At the r²SCAN level, Mo2CsSe2 [P-6m2] shows a volume per atom of 31.2 Å^3/atom.
Experimentally, CsGeI3 (R3m) has a volume of 42.79 Å³/atom (293 K, diffraction). At the HSE06 level, rhombohedral perovskite cesium germanium iodide shows a volume per atom of 42.2 Å^3/atom.
Experiment gives IrF3 (R-3c) a volume of 12.13 Å³/atom (diffraction). At the r²SCAN level, iridium trifluoride (IrF3) [R-3c] (spin-unpolarized) shows a volume per atom of 12.1 Å^3/atom.
At the r²SCAN level, Ti2YLiO6 [R3] shows a volume per atom of 11.7 Å^3/atom.